{"compound": "V₂NiCu", "space_group": "P4₂/mmc, #131", "method": "r2SCAN", "calculated band gap [eV]": 0.0}
{"compound": "Mn₂Au₃Si", "space_group": "P2₁/m, #11", "method": "r2SCAN", "magnetic moment per atom [μB/atom]": 0.0}
{"compound": "chalcopyrite ZnGeSb₂", "method": "QSGW with the vertex", "fundamental gap from vertex-corrected quasiparticle self-consistent GW [eV]": 0.63, "smallest direct gap in vertex-corrected quasiparticle self-consistent GW [eV]": 0.63}
{"compound": "LiInS", "space_group": "P4/nmm, #129", "method": "r²SCAN+rVV10", "magnetic moment per atom [μB/atom]": 0.0}
{"compound": "CoGaGeO₅", "space_group": "P2₁/c, #14", "method": "r²SCAN+U", "calculated lowest direct bandgap [eV]": 2.53}
{"compound": "Li₂CuFeO₄", "space_group": "P2/c, #13", "method": "r²SCAN+U", "enthalpy of formation [eV/atom]": -1.6}
{"compound": "Ga₂SiO₅", "space_group": "Pnma, #62", "method": "r2SCAN", "volume [Å³ per atom]": 11}
{"compound": "Fe₅Pd₆Pt₇", "space_group": "Pmm2, #25", "method": "r2SCAN", "enthalpy of formation [eV/atom]": -0.2}
{"compound": "CaTaWC", "space_group": "Cmcm, #63", "method": "r2SCAN", "enthalpy of formation [eV/atom]": -0.3}
{"compound": "Co₆AlGe", "space_group": "P4/mmm, #123", "method": "r2SCAN", "highest magnetic moment on any atom [μ_B]": 1.98, "magnetic polarization J [T]": 1.18, "magnitude of the spin polarisation P at the Fermi energy [%]": 15, "energy change from FM to the most stable non-FM ordering [meV per magnetic atom]": 150}
{"compound": "PdCrSe₃", "space_group": "P2/m, #10", "method": "HSE06+D3", "volume [Å³ per atom]": 19}
{"compound": "TiMoN₂", "space_group": "P6₃/mmc, #194", "system": "(101̄3) facet", "method": "r2SCAN", "surface energy γ [J m-2]": 1.2}
{"compound": "LiPt₂Al", "space_group": "P2₁, #4", "method": "the RPA on a reaction (on r²SCAN's orbitals, with some energies from r²SCAN)", "remark": "from its rivals", "energy released by reactive uptake of N₂ in the random-phase approximation [eV per molecule]": 1.68}
{"compound": "Nb₆Si", "space_group": "Pmmn, #59", "system": "spin-restricted", "method": "r2SCAN", "crystallographic density Dx [g/cm3]": 7.71, "cohesive energy Ec [eV/atom]": 6.18, "density of states at the Fermi energy [per eV per atom]": 0.944}
{"compound": "La₃YO₆", "space_group": "C2/m, #12", "method": "r2SCAN", "crystallographic density Dx [g/cm3]": 6.36, "ΔE vs. competing phases [meV/atom]": 28, "cohesive energy Ec [eV/atom]": 6.99}
{"compound": "Sr₂LaScO₅", "space_group": "P2₁/c, #14", "method": "r2SCAN", "crystallographic density Dx [g/cm3]": 5.23, "ΔE vs. competing phases [meV/atom]": 38, "cohesive energy Ec [eV/atom]": 6.27}
{"compound": "AgZn5C3", "space_group": "Pmc21", "system": "no spin", "method": "r2SCAN", "volume [Å³ per atom]": 13}
{"compound": "Cs4BiCu6SbF22", "space_group": "Cm", "method": "r²SCAN+U", "elastic shear modulus [GPa]": 17, "Young's modulus of elasticity [GPa]": 43}
{"compound": "MgGaTi₆N₈", "space_group": "P4mm, #99", "system": "spin-restricted", "method": "r2SCAN", "volume [Å³ per atom]": 10}
{"compound": "Cs₂TlNiCl₆", "space_group": "P4/mmm, #123", "method": "r²SCAN+rVV10", "enthalpy of formation [eV/atom]": -1.6}
{"compound": "tellurium disulfide", "space_group": "P2₁2₁2₁, #19", "method": "r²SCAN+D4", "magnetic moment per atom [μB/atom]": 0.0}
{"compound": "A15 Nb₃Ga", "method": "r2SCAN", "volume [Å³ per atom]": 17, "experiment": "volume = 17.21 Å³/atom (diffraction)"}
{"compound": "Pt₂NiIn", "space_group": "I4/mmm, #139", "method": "r2SCAN", "crystallographic density Dx [g/cm3]": 15.33, "ΔE vs. competing phases [meV/atom]": 45, "cohesive energy Ec [eV/atom]": 4.96, "density of states at the Fermi energy [per eV per atom]": 0.46}
{"compound": "Al₂CrO₅", "space_group": "Cmcm, #63", "method": "HSE06", "elastic modulus E at the HSE06 level [GPa]": 296, "HSE06 shear modulus G [GPa]": 116, "bulk modulus calculated with the HSE06 hybrid functional [GPa]": 217, "maximum directional Young's modulus [GPa]": 356}
{"compound": "Li3SbS4", "space_group": "Pmn21", "method": "r²SCANh", "enthalpy of formation [eV/atom]": -1.0}
{"compound": "GaHfN", "space_group": "Cmcm", "method": "r2SCAN", "crystallographic density Dx [g/cm3]": 9.09, "ΔE vs. competing phases [meV/atom]": 316, "cohesive energy Ec [eV/atom]": 5.63, "density of states at the Fermi energy [per eV per atom]": 0.20}
{"compound": "CSb3", "space_group": "P-3m1", "method": "r²SCAN+rVV10", "crystallographic density Dx [g/cm3]": 6.02, "ΔE vs. competing phases [meV/atom]": 18, "cohesive energy Ec [eV/atom]": 4.01, "density of states at the Fermi energy [per eV per atom]": 0.06}
{"compound": "MgNi₅As₄", "space_group": "Pmmn, #59", "method": "r²SCAN+rVV10", "volume [Å³ per atom]": 14}
{"compound": "Sr₂CuNiCoFeN₄", "space_group": "P4mm, #99", "method": "r2SCAN", "enthalpy of formation [eV/atom]": -0.4}
{"compound": "Pd₃Sc₂S₆", "space_group": "C2/m, #12", "method": "rev-vdW-DF2", "enthalpy of formation [eV/atom]": -1.0}
{"compound": "LiSrP", "space_group": "F4̄3m, #216", "method": "r2SCAN", "crystallographic density Dx [g/cm3]": 2.63, "cohesive energy Ec [eV/atom]": 3.27}
{"compound": "MnZrSe₃", "space_group": "P1̄, #2", "method": "r²SCAN+rVV10", "enthalpy of formation [eV/atom]": -1.3}